## monoclinic ZrS₃ (P2₁/m)
vdW-DF2 results
volume: 23.0 Å³ per atom

## orthorhombic Sr₄V₂O₄(Se₂O₅)(SeO₃)₄ (Fdd2)
PBE+D3 results
energy of formation: -1.83 eV per atom

## orthorhombic CeRhAs (Pnma)
rev-vdW-DF2 results
energy of formation: -1.12 eV per atom

## fluorite EuF₂
r2SCAN+D4 results
spin moment of Eu: 6.78 μB

## hexagonal ReB₂
PET-OMATPES (a learned potential that was trained on r2SCAN), at its own relaxed structure and not DFT's results
volume: 9.1 Å³ per atom
measured: volume 9.08 Å³/atom (diffraction)

## L12 TaRh₃ (Pm3̄m)
B3LYP results
lattice constant a: 3.903 Å
measured: a = 3.86 Å (L1_2)

## B1 ZrC
r2SCAN+rVV10 results
bulk modulus: 234 GPa
measured: bulk modulus 227.9 GPa (NaCl type)

## cubic ZnTe
vdW-DF2 results
energy of formation: -0.52 eV per atom
measured: formation enthalpy -28.1 kcal/mol (298 K)

## A15 V₃Ir
vdW-DF2 results
longitudinal speed of sound: 5.88 km/s
transverse speed of sound: 3.21 km/s
Debye temperature: 435 K
measured: Debye temperature 445 K (A15)

## cubic Hf₃N₄
LAK results
volume: 11.0 Å³ per atom
measured: volume 10.75 Å³/atom (diffraction)

## orthorhombic NdFeO₃, at the r2SCAN+U geometry
HISS results
remark: 4f levels left out
theoretical least direct gap: 4.61 eV
measured: optical gap 2.06 eV (orthorhombic)

## phenacite-type Li₂MoO₄
r2SCAN+D4 results
longitudinal speed of sound: 4.81 km/s
transverse speed of sound: 2.41 km/s
Debye temperature: 336 K